When the neutral indium vacancy (V_In) (site 2 of 3) in In₃GaO₆ in R3, rhombohedral (40-atom host supercell) is calculated with DFT-PBEsol, the calculated widest gap near the Fermi level is 1.094 eV and the calculated gap between filled and empty levels is 0.034 eV.

We ran DFT (LDA) on PbWS₄(001) in I4₁/a, tetragonal (3.9 Å thick) and found that its calculated smallest direct gap is 0.976 eV.

We ran DFT (r2SCAN) on Pb substituting for Li in Li2CuP in P63/mmc (1 in 16) and found that its density of states within about 0.4 eV of the Fermi level is 0.103 states/eV per atom.

We ran DFT-PBE on Mg₄GeSiO₈ in Ima2, orthorhombic and found that its energy of formation is -2.57 eV per atom.

We ran DFT (r2SCAN) on the neutral magnesium vacancy (V_Mg) in pyrite-type MgO₂ (24-atom host supercell) and found that its mean outward shift of the defect site's first shell of neighbours is 0.107 Å and its largest shift of a host atom is 0.109 Å.

We ran LAK on indium substituting for cadmium (In_Cd) in CdPtF₆ in R-3, rhombohedral (substitution level 1/4) and found that its largest spin moment on one atom is 0.241 μB.

We ran DFT-PBE on corundum-type In₂O₃ and found that its lattice constant a is 5.564 Å, its lattice constant c is 14.72 Å, its density is 7.008 g/cm³, its mean distance to the nearest neighbour is 2.151 Å and its shortest distance between two atoms is 2.151 Å. In experiments on it, a = 5.487, c = 14.51 Å (diffraction) and the density is 7.31 g/cm³ (corundum type, calculated from cell).

We ran DFT-PBEsol on RbKBi₄ in I-4m2, tetragonal and found that its density of states within about 0.4 eV of the Fermi level is 0.514 states/eV per atom and its energy of mixing from KBi2 and RbBi2 in the Fd-3m structure is 1.398 meV/atom.

We ran PET-OMAD-S (machine-learned potential) on In3BNP3 in Amm2 and found that its volume is 19.0 Å³ per atom.

We ran r2SCAN+D3(BJ)-ATM on a neutral Zr-on-Hf antisite (next to 5 S and 1 Se) in Hf3ZrS5Se3 in Cm (24-atom cell) and found that its calculated widest gap near the Fermi level is 0.692 eV and its calculated gap between filled and empty levels is 0.692 eV.

We ran PBE+D3(BJ) on HfSnS₂Se₂ in P2/m, monoclinic and found that its lattice constant a is 5.893 Å, its lattice constant b is 3.705 Å, its lattice constant c is 6.471 Å, its density is 6.104 g/cm³, its mean distance to the nearest neighbour is 2.601 Å and its β of the conventional cell is 91.65 °.

We ran AM05 on CdZnSn₂O₆ in R3, rhombohedral and found that its hole mass (harmonic mean over directions) is 2.537 m_e.

When Na₄Au₂SbAs in Amm2, orthorhombic is calculated with PET-OMat-S (machine-learned potential), the bulk modulus is 26 GPa.

We ran DFT-PBEsol on L12 VIr₃(111) (11.0 Å thick) and found that its work function is 5.41 eV.

We ran DFT-PBE on TiS(11-20) in P-6m2, hexagonal (11.4 Å thick) and found that its surface energy is 1.65 J/m².

When a neutral silicon-on-tin antisite defect (Si_Sn) in SnPbSi₆ in R3m, rhombohedral (supercell size: 32 atoms, reference: pure elements) is calculated with revPBE (remark: doubtful: it includes the strain energy of another functional's geometry), the defect formation energy is -0.44 eV.